TaInO2 [R-3m, #166]
functional: MACE-MPA-0 (machine-learned potential)
elastic constant C44: 35.99 GPa
Poisson's ratio (Hill average): 0.361
longitudinal speed of sound in a polycrystal: 4.559 km/s
transverse speed of sound in a polycrystal: 2.127 km/s
elastic Debye temperature: 293.4 K

InGa6P7 [Imm2, #44], under biaxial strain of +0.8% in the (001) plane
functional: r²SCAN
energy relative to the unstrained cell: 1.160 meV/atom
mean in-plane stress, positive in tension: 1.097 GPa

Sn4SiGe5 [R3m], at 1 GPa
functional: r²SCAN
remark: without LO-TO splitting
highest zone-center phonon frequency: 372 cm⁻¹

SnSi3 [P-6m2]
functional: PBEsol
remark: doubtful
mean lattice thermal conductivity at 300 K: 31.76 W/(m K)
lattice thermal conductivity along the c axis at 300 K: 17.90 W/(m K)
mean lattice thermal conductivity at 300 K with a single isotope of each element: 34.70 W/(m K)

MoNi4 [I4/m, #87], under biaxial strain of +1.5% in the (001) plane
functional: r²SCAN
density of states within about 0.2 eV of the Fermi level: 0.954 states/eV per atom
energy relative to the unstrained cell: 3.753 meV/atom
mean in-plane stress, positive in tension: 3.628 GPa

1T-TaS2 [P-3m1], +3.6% uniaxial strain along [11-20], other dimensions held
functional: r2SCAN+D3(BJ)
remark: without LO-TO splitting
highest zone-center phonon frequency: 373 cm⁻¹
experiment: unstrained TaS2 (2H, P63/mmc): highest zone-centre phonon 400 cm⁻¹ (Raman spectroscopy)

ordered Mn3Al0.5Ga0.5N [Fm-3m, #225]
functional: r²SCAN
lowest optical phonon at the zone centre (negative if imaginary): 94.96 cm⁻¹

Ir2Hg5 [C2/m, #12]
functional: HSE06
lowest optical phonon at the zone centre (negative if imaginary): 40.00 cm⁻¹

Ga6P2As3Sb [P-4m2]
functional: PET-OMAD-S+D3(BJ) (machine-learned potential)
formation energy: -0.25 eV per atom

ordered Cs0.5Li0.5Cl [P4/nmm, #129]
functional: LDA
volume: 25.7 Å³ per atom

AlRuGa [Pmmm, #47]
functional: SevenNet-l3i5 (machine-learned potential)
shear modulus (Hill average): 51.04 GPa
Young's modulus (Hill average): 135.1 GPa
Poisson's ratio (Hill average): 0.323
longitudinal speed of sound in a polycrystal: 5.504 km/s
transverse speed of sound in a polycrystal: 2.813 km/s
elastic Debye temperature: 365.1 K

Sr2N2Cl [C2/c], on the lattice of Ba2N2Cl
functional: r²SCAN
remark: without LO-TO splitting
highest zone-center phonon frequency: 1210 cm⁻¹

Mo2AlRh [I4/mmm]
functional: PBEsol
formation energy: -0.32 eV per atom

Ag4C2S5O [P1, #1]
functional: PBEsol
remark: doubtful: the cell and its end members may not have kept one structure
energy of mixing from Ag2CO3 and Ag2CS3 in the P21/m structure: -9.414 meV/atom

Sr2PtAl [R3m]
functional: rev-vdW-DF2
remark: doubtful: it includes the strain energy of another functional's geometry
formation energy: -0.65 eV per atom

CaTiPt2Al [I-4m2]
functional: r²SCAN
resistivity at 300 K: 57.6 μΩ cm

luzonite-type In0.75Ga0.25As [P-43m, #215]
functional: r²SCAN
calculated smallest direct gap: 0.207 eV
experiment: In0.75Ga0.25As (alloy, F-43m): band gap 0.57 eV (12 K, band-to-band photoluminescence peak)

InAlS2 [C2/m]
functional: PBEsol
density of states within about 0.2 eV of the Fermi level: 0.060 states/eV per atom
shear modulus (Hill average): 17.80 GPa
Young's modulus (Hill average): 44.07 GPa
Poisson's ratio (Hill average): 0.238
longitudinal speed of sound in a polycrystal: 3.863 km/s
transverse speed of sound in a polycrystal: 2.266 km/s

ordered Cs0.5K0.5LiTe [P4mm, #99]
functional: PET-OMat-S (machine-learned potential)
bulk modulus: 14 GPa

PbSn4SeTe4 [I4/mmm, #139]
functional: PET-MAD-S 1.6 (machine-learned potential)
lowest optical phonon at the zone centre (negative if imaginary): -31.82 cm⁻¹

TiRhCuGa [F-43m, #216], under biaxial strain of -1.2% in the (111) plane
functional: HSE06
volume: 13.7 Å³ per atom

Y10CuAu [I4/mmm, #139], at the lattice parameters of La10CuAu
functional: HSE06
calculated band gap: 0.00 eV

La2AuAg3 [Pmm2, #25], under 1 GPa
functional: PET-OMat-S (machine-learned potential)
volume: 24.4 Å³ per atom

B3As2Sb [P-4m2, #115]
functional: r²SCAN
remark: without LO-TO splitting
highest zone-center phonon frequency: 699 cm⁻¹